Computed values

| Crystal | Space group | Case | Method | Remark | Result | measured |
|---|---|---|---|---|---|---|
| germanium carbide | I4̄m2, no. 119 | - | GFN1-xTB (tight binding) | - | volume 13 Å³/atom | - |
| WMoS2Se2 | P-6m2 | - | PBE+D3(BJ) | - | lattice constant a 3.213 Å; lattice constant c 12.40 Å; density 7.520 g/cm³; mean distance to the nearest neighbour 2.469 Å; shortest distance from S to its first shell of neighbours 2.414 Å; longest distance from S to its first shell of neighbours 2.414 Å | - |
| N8 Si5 Ti1 | I4̄, no. 82 | - | MACE-MPA-0 (machine-learned potential) | - | volume 10 Å³/atom | - |
| Mg1 S1 Se1 Sn1 | Pmm2, no. 25 | - | revPBE | - | calculated band gap 0.0 eV | - |
| Nb3 O8 W1 | Cmmm, no. 65 | - | PET-OMat-S (machine-learned potential) | - | bulk modulus 218 GPa | - |
| Mo₆Co₇ mu phase | - | +1.6% biaxial (0001) strain at constant perpendicular cell length | EAM (force field) | - | energy relative to the unstrained cell 9.815 meV/atom; mean in-plane stress, positive in tension 7.053 GPa | - |
| S1 Se3 W2 | P6̄m2, no. 187 | - | LAK | doubtful: it includes the strain energy of another functional's geometry | formation energy -0.5 eV/atom | - |
| SZO | Amm2, no. 38 | - | LDA | - | density 5.449 g/cm³; mean distance to the nearest neighbour 2.127 Å; lattice constant a 4.086 Å; lattice constant b 5.778 Å; lattice constant c 5.856 Å; mean distance from the Sr site to its first shell of neighbours 2.550 Å | SrZrO3 (Pnma): density 5.48 g/cm³ |
| Ge2 Mn6 Sn4 Y1 | P6/mmm, no. 191 | - | PBEsol | - | density of states within about 0.4 eV of the Fermi level 0.584 states/eV per atom; spin polarisation near the Fermi level -10.77 %; largest spin moment on one atom 2.188 μB | ordered moment 2.19 μB (hexagonal, Ge on 2c, single crystal, for Mn, 1.5 K, single-crystal neutron diffraction) |
| Hf3 Se8 V1 | - | 2D sheet, +0.8% in-plane biaxial strain | PBEsol | doubtful | energy relative to the unstrained cell 1.204 meV/atom; mean in-plane stress, positive in tension 0.617 N/m | - |
| Al1 N4 Sc2 Y1 | I4/mmm, no. 139 | at 6 GPa | PBEsol | - | lattice constant a 4.518 Å; lattice constant c 8.717 Å; density 4.886 g/cm³; mean distance to the nearest neighbour 2.126 Å | - |
| WSiC2 | P3m1 | - | SevenNet-0 (machine-learned potential) | - | shear modulus (Hill average) 32.22 GPa; Young's modulus (Hill average) 92.35 GPa; elastic constant C11 301.1 GPa; elastic constant C12 155.6 GPa; elastic constant C13 198.5 GPa; elastic constant C33 405.6 GPa | - |
| Mg14 Na1 Nb1 | P6̄m2, no. 187 | - | PBEsol | - | lattice constant a 6.341 Å; lattice constant c 10.16 Å; density 2.142 g/cm³; mean distance to the nearest neighbour 3.065 Å; shortest distance from Nb to its first shell of neighbours 3.013 Å; longest distance from Nb to its first shell of neighbours 3.170 Å | - |
| beta-Si3N4 | P63/m | -0.5% biaxial strain in the (0001) plane | PBEsol+D3(BJ) | - | volume 10 Å³/atom | unstrained Si3N4 (P63/m): volume 10.39 Å³/atom (150 K, diffraction) |
| Ga1 In3 O6 | R3, no. 146 | (0001) in-plane biaxial strain of -1.2% | PBE | - | lattice constant a 5.383 Å; lattice constant c 14.60 Å; density 6.938 g/cm³; mean distance to the nearest neighbour 2.063 Å; shortest distance from O to its first shell of neighbours 1.982 Å; longest distance from O to its first shell of neighbours 2.300 Å | - |
| Cu1 Ga1 Se4 Zn2 | R3m, no. 160 | - | r2SCAN | - | density of states within about 0.2 eV of the Fermi level 0.221 states/eV per atom | - |
| Pt3 S1 Se5 | P3m1, no. 156 | (0001) in-plane biaxial strain of +1% | rVV10 | - | density of states within about 0.2 eV of the Fermi level 0.216 states/eV per atom | - |
| CuPt-ordered InGaP₂ | R3m, no. 160 | +0.5% uniaxial strain parallel to [0001] | PW91 | - | calculated smallest direct gap 0.478 eV | unstrained Ga0.5In0.5P (CuPt-ordered, R3m): band gap 1.85 eV (298 K, ordered alloy, smallest gap observed) |
| SnZnSSe | P-6m2 | - | rev-vdW-DF2 | - | hole mass (harmonic mean over directions) 1.047 m_e | - |
| PdCu5 | C2/m | +0.8% biaxial strain in the (010) plane | PBE | - | lattice constant a 13.49 Å; lattice constant b 2.662 Å; lattice constant c 4.513 Å; density 9.153 g/cm³; mean distance to the nearest neighbour 2.581 Å; shortest distance from Pd to its first shell of neighbours 2.620 Å | - |
| hexagonal tungsten carbide | - | - | PBE | - | lowest optical phonon at the zone centre (negative if imaginary) 573.8 cm⁻¹ | - |
| hafnium nitride | P6₃/mmc, no. 194 | - | r2SCAN | - | density of states within about 0.2 eV of the Fermi level 0.235 states/eV per atom | - |
| tin disulfide | - | 2D sheet, uniaxial ε = +1.6% along the shortest lattice translation | HSE06@PBE | - | electron affinity 5.1 eV | - |
| platinum ditelluride | - | 2D sheet | HSEsol | - | calculated band gap 1.1 eV | - |
| Mg2 O3 Zn1 | C2/c, no. 15 | - | PBE | - | energy relative to the Immm order -0.341 meV/atom | - |
| vanadium(III) oxyfluoride | R3̄, no. 148 | - | PBE | - | magnetic moment 0.7 μB/atom | - |
| Al2 As3 Ga1 | Imm2, no. 44 | - | GFN1-xTB (tight binding) | - | volume 22 Å³/atom | - |
| Bi1 Sb1 Sn1 Te4 | - | 2D sheet, +3% in-plane biaxial strain | PBE | - | ionization potential 5.3 eV | - |
| PbSi2CGe2 | Imm2 | - | PBEsol | - | formation energy 0.4 eV/atom | - |
| Al4 Cu2 Ni1 Pt1 | Pmmm, no. 47 | (001) in-plane biaxial strain of -3% | r2SCAN+rVV10 | - | density of states within about 0.2 eV of the Fermi level 0.252 states/eV per atom | - |
| Ge2 S1 Se1 Te2 | C2/m, no. 12 | - | PBEsol | - | density of states within about 0.4 eV of the Fermi level 0.359 states/eV per atom | - |
| Ga5 N6 Sc1 | R3, no. 146 | - | GFN1-xTB (tight binding) | - | elastic constant C44 32.57 GPa; Poisson's ratio (Hill average) 0.319; longitudinal speed of sound in a polycrystal 5.421 km/s; transverse speed of sound in a polycrystal 2.793 km/s; elastic Debye temperature 403.7 K | - |